DFT results

Formula & Symmetry & System & lab value & Theory & Remark & Result \\
\hline
Cs$_3$Co$_2$Fe$_2$O$_8$ & P$\bar{4}$, #81 & - & - & r2SCAN+rVV10 & - & density ρ 4.47 g cm⁻³; crystal binding energy relative to isolated atoms 4.61 eV per atom \\
Rb$_2$LaNb$_2$O$_7$Cl & P4/mmm, #123 & - & - & DFT (r2SCAN) & - & formation enthalpy -3.0 eV per atom \\
Na$_3$MoO$_3$N & Pmn2$_1$, #31 & - & - & DFT-PBE & - & density ρ 2.87 g cm⁻³; energy above the lowest-energy combination of other phases -51 meV per atom; crystal binding energy relative to isolated atoms 4.61 eV per atom \\
Al$_2$TeO$_6$ & P$\bar{3}$1m, #162 & - & - & DFT (r2SCAN) & - & bulk modulus K 249 GPa \\
Be$_2$SiC$_2$ & P4$_2$/nmc, #137 & - & - & DFT (r2SCAN) & - & magnetic moment 0.0 μ_B/atom \\
rocksalt barium oxide & - & - & electronic permittivity = 3.83 (rocksalt) & DFT (r2SCAN) & - & high-frequency dielectric constant ε$_∞$ (r2SCAN) 3.89 \\
EuSi(PO$_4$)$_2$ & P$\bar{3}$, #147 & - & - & DFT-PBEsol & - & Hubbard-I promotion energy of an f electron into empty conduction states 3.9 eV \\
triclinic perovskite bismuth nickelate & - & - & ordered moment = 1.76 μB (for Ni, 5 K, neutron powder diffraction) & r2SCAN+U & - & maximum local magnetic moment 1.66 Bohr magnetons; magnetisation μ$_{0M}$ 0.00 T; energy of the lowest non-ferromagnetic order relative to the ferromagnetic state -57 meV per magnetic atom \\
Rb$_4$CuAlTe$_4$ & I222, #23 & - & - & r2SCAN+rVV10 & - & density ρ 4.17 g cm⁻³; energy above the lowest-energy combination of other phases 15 meV per atom; crystal binding energy relative to isolated atoms 3.10 eV per atom \\
β-zirconium nitride bromide & - & - & - & r2SCAN+rVV10 & - & calculated difference between the minimum direct gap and the fundamental band gap of the freestanding monolayer 0.41 eV; isolated-layer ionization energy IE (work function if metallic) 6.59 eV; vacuum level offset ΔE$_{vac}$ between the two sides of an isolated layer 0.00 eV; calculated band gap increase from bulk to freestanding monolayer 0.21 eV; total magnetic moment per area of an isolated single layer 0 μB per nm² \\
GdRh2Si2 & I4/mmm & - & - & DFT (r2SCAN) & - & formation enthalpy -1.2 eV per atom \\
MnRhO$_4$ & P$\bar{4}$2$_1$m, #113 & - & - & r2SCAN+U & - & magnetic moment 0.0 μ_B/atom \\
CsBa$_2$Cr$_2$F$_{11}$ & I4/mmm, #139 & - & - & DFT-PBE & - & maximum local magnetic moment 2.34 Bohr magnetons; magnetisation μ$_{0M}$ 0.00 T; energy of the lowest non-ferromagnetic order relative to the ferromagnetic state -18 meV per magnetic atom \\
Li$_2$PdSe$_2$ & Immm, #71 & - & - & DFT (r2SCAN) & - & formation enthalpy -0.9 eV per atom \\
aragonite-type lanthanum borate & - & - & volume = 12.39 Å³/atom (296 K, diffraction) & hybrid DFT (HSE06) & - & cell volume per atom 12 Å^3/atom \\
Sr$_2$BN$_2$Cl & Pnma, #62 & - & - & evGW0 & - & calculated band gap 5.0 eV \\
LuCoH$_6$ & R$\bar{3}$m, #166 & - & - & DFT (r2SCAN) & - & cell volume per atom 7 Å^3/atom \\
Ti2NbRu & Fm-3m & - & - & DFT (r2SCAN) & the magnetic order is undecided & maximum local magnetic moment 0.28 Bohr magnetons; magnetisation μ$_{0M}$ 0.11 T; absolute DOS spin polarization at E$_F$ 19 %; energy of the lowest non-ferromagnetic order relative to the ferromagnetic state 1.9 meV per magnetic atom \\
KTlO2 & I-42d & - & - & DFT (r2SCAN) & - & magnetic moment 0.0 μ_B/atom \\
Cu$_2$O(OH)F & Cc, #9 & - & - & DFT (r2SCAN) & - & maximum local magnetic moment 0.65 Bohr magnetons; magnetisation μ$_{0M}$ 0.00 T; energy of the lowest non-ferromagnetic order relative to the ferromagnetic state -28.1 meV per magnetic atom \\
rocksalt scandium antimonide & Fm$\bar{3}$m, #225 & - & cohesive energy = 4.01 eV per atom (heats of formation) & r2SCAN+rVV10 & - & density ρ 5.50 g cm⁻³; crystal binding energy relative to isolated atoms 4.64 eV per atom; density of states at the Fermi level 0.146 per eV per atom \\
K2LiCrF6 & P4/mmm & bands: r2scan & - & constrained RPA (on r2SCAN's bands without spin) & - & constrained-RPA on-site interaction U for the frontier d manifold 7.1 eV; Hund's exchange J$_H$ of the frontier d bands from constrained RPA 0.55 eV; correlation strength U/W of the frontier d bands from constrained RPA 13.31; energy needed to transfer an electron from one ion to another, normalized by its orbitals' broadening from hopping 17.59 \\
AgSc$_2$SbTe$_2$ & P3m1, #156 & - & - & DFT-PBE & - & magnetic moment 0.0 μ_B/atom \\
ErPdSi & Pnma, #62 & - & - & DFT-PBE & 4f levels left out & calculated band gap 0.0 eV \\